Simulation summary

When Zr3Si [Pm-3m, no. 221] is calculated with PBEsol, the E_form is -0.4 eV atom⁻¹. In experiments on Zr3Si (P42/n), the formation enthalpy is -52 kcal/mol (single crystal, 298.15 K).
When Ti3Al [P63/mmc] is calculated with PBEsol, the E_form is -0.3 eV atom⁻¹. As measured, it has a formation enthalpy of -100 kJ/mol.
We ran PBEsol on La4PSe3 [Pm-3m, no. 221] and found that its E_form is -1.9 eV atom⁻¹.
When LiZnP [F-43m, no. 216] is calculated with LDA, the E_form is -0.6 eV atom⁻¹.
We ran r2SCAN on NbRe2 [P-3m1, no. 164] and found that its E_form is -0.1 eV atom⁻¹.
When Ti2NbCN2 [I4mm, no. 107] is calculated with AM05 (remark: doubtful: it includes the strain energy of another functional's geometry), the E_form is -1.5 eV atom⁻¹.
We ran optB86b-vdW on PdNiSn2 [P-3m1, no. 164] and found that its E_form is -0.4 eV atom⁻¹.
We ran LDA on TiCoBi [F-43m] and found that its E_form is -0.4 eV atom⁻¹.
When D022 NbAl3 is calculated with r2SCAN, the E_form is -0.5 eV atom⁻¹.
We ran PBEsol on TiGe [P63/mmc, no. 194] and found that its E_form is -0.2 eV atom⁻¹.
We ran PBEsol on L12 AgPt3 [Pm-3m] and found that its E_form is 0.0 eV atom⁻¹.
We ran WC on RuCuAl2 [P4/mmm] (remark: doubtful: it includes the strain energy of another functional's geometry) and found that its E_form is -0.5 eV atom⁻¹.
We ran PBEsol on CdZnSe2 [P-4m2] and found that its E_form is -0.6 eV atom⁻¹.
When TiTaRuAl [P4mm] is calculated with r2SCAN, the E_form is -0.4 eV atom⁻¹.
We ran PBE on PtCu [Pmmn, no. 59] (remark: doubtful: it includes the strain energy of another functional's geometry) and found that its E_form is -0.1 eV atom⁻¹.
We ran r2SCAN on TaCo2Ag [P4/mmm] and found that its E_form is 0.2 eV atom⁻¹.